{"compound": "SrMnGa3", "space_group": "I-4m2", "method": "r2SCAN", "atomic volume [Å³/atom]": 21}
{"compound": "CaSn3Br8", "space_group": "R-3m", "method": "r2SCAN+rVV10", "in-plane (ab) electron effective mass [m₀]": 0.41, "electron effective mass along c [m₀]": 8.9}
{"compound": "Ta3Se4", "space_group": "P63/m", "method": "r2SCAN", "average Bader charge of Ta [e]": 1.27, "average Bader charge of Se [e]": -0.96}
{"compound": "HfIrGe", "space_group": "Pnma", "method": "r2SCAN", "remark": "metallic, and in good metals electrons carry most of the heat", "B/G ratio": 2.20, "longitudinal speed of sound [km/s]": 4.76, "shear sound velocity [km/s]": 2.53, "average elastic wave velocity vm [km/s]": 2.83, "θD [K]": 331, "minimal lattice thermal conductivity (k_min) [W/(m·K)]": 0.85, "lab value": "Debye temperature 301 K (polycrystal, calorimetric, T^3 term of low-temperature specific heat)"}
{"compound": "Sr2Pd4Sn3Bi", "space_group": "P-4m2", "method": "r2SCAN", "magnitude of the Bi quadrupole coupling constant [MHz]": 449, "frequency of the uppermost Bi NQR line [MHz]": 74.8}
{"compound": "RbScAs2O7", "space_group": "P21/c", "method": "r2SCAN", "theoretical density [g/cm³]": 3.69}
{"compound": "Zr4TaN4", "space_group": "I4/m", "method": "r2SCAN", "density of states at the Fermi energy including spin-orbit interaction [per eV per atom]": 0.28, "binding energy per atom relative to free atoms (SOC included) [eV per atom]": 7.11}
{"compound": "Ti2Ir5ZnB2", "space_group": "P4/mbm", "method": "r2SCAN", "average Bader volume per Ti atom [Å3]": 9.2, "average Bader volume per Ir atom [Å3]": 17.4, "average Bader volume per Zn atom [Å3]": 9.7, "average Bader volume per B atom [Å3]": 6.0}